{"compound": "AlBiTeO6", "space_group": "P-31c", "system": "(10-10) face", "method": "r2SCAN", "surface energy [J/m2]": 1.02}
{"compound": "Ce3O", "space_group": "P6322", "method": "r2SCAN", "largest atomic moment [μB]": 0.90, "magnetisation [T]": 0.00, "size of the spin polarisation at Fermi level [%]": 0.00, "lead of parallel spins over the best other order [meV per magnetic atom]": -13}
{"compound": "Ni12LiCsSb2O18", "space_group": "Cm", "method": "r²SCAN+U", "calculated band gap [eV]": 1.97}
{"compound": "Cs2SrPbF6", "space_group": "Cmcm", "system": "no spin", "method": "HSE06", "calculated least direct gap [eV]": 4.74, "density [g/cm³]": 4.79}
{"compound": "BaNiO3", "space_group": "R32", "method": "r²SCAN+U", "energy of formation [eV/atom]": -1.83}
{"compound": "CuBS2", "space_group": "P41212", "method": "r2SCAN", "net moment [μB/atom]": 0.00}
{"compound": "Pd2Fe2Li", "space_group": "I4/mmm", "method": "r2SCAN", "net moment [μB/atom]": 1.33}
{"compound": "In4SnSe2S6", "space_group": "Cm", "method": "HSE06", "calculated least direct gap [eV]": 0.84}
{"compound": "Bi2LiNaTe2Se2", "space_group": "R-3m", "system": "(0001) face", "method": "r²SCAN+rVV10", "remark": "may be polar", "surface energy [J/m2]": 0.86}
{"compound": "Mg6Ca15Sb4As2S12", "space_group": "P3", "system": "(0001) face", "method": "r²SCAN+rVV10", "remark": "may be polar", "surface energy [J/m2]": 0.82}
{"compound": "orthorhombic HfSrO3", "space_group": "Pnma", "method": "G0W0 with the Bethe-Salpeter equation (from r²SCAN)", "calculated optical gap by G0W0 and the Bethe-Salpeter equation [eV]": 6.01, "energy of the lowest direct exciton by G0W0 and the Bethe-Salpeter equation [eV]": 6.05, "calculated binding energy of the exciton that the optical gap counts [eV]": 0.54, "expt.": "HfSrO3 (Pnma): band gap 6.1 eV (film, spectroscopic ellipsometry)"}
{"compound": "ZrCu2I6", "space_group": "Pc", "method": "r²SCAN+D4", "net moment [μB/atom]": 0.00}
{"compound": "CdMgAgTlSe4", "space_group": "I-4", "method": "r2SCAN", "volume [Å³/atom]": 28.4}
{"compound": "ThSi3N", "space_group": "P-3m1", "system": "(10-11) face", "method": "r2SCAN", "surface energy [J/m2]": 1.22}
{"compound": "BiAlAgY4Ca", "space_group": "Ima2", "method": "r2SCAN", "calculated band gap [eV]": 0.00}
{"compound": "RuSr12Ge3H6O4", "space_group": "Im-3", "method": "r2SCAN", "energy of formation [eV/atom]": -1.36}